Calculated properties

Q: What does PBE+D3 give for rhombohedral GaAl7 (space group R-3m)?
A: The computed energy gap is 0.0 eV.

Q: What does WC give for orthorhombic Ba2BiTaO6 (space group Amm2)?
A: The computed energy gap is 1.0 eV.
As measured, Ba2BiTaO6 (R-3) has a band gap of 3.2 eV (film, 40 nm, optical absorption).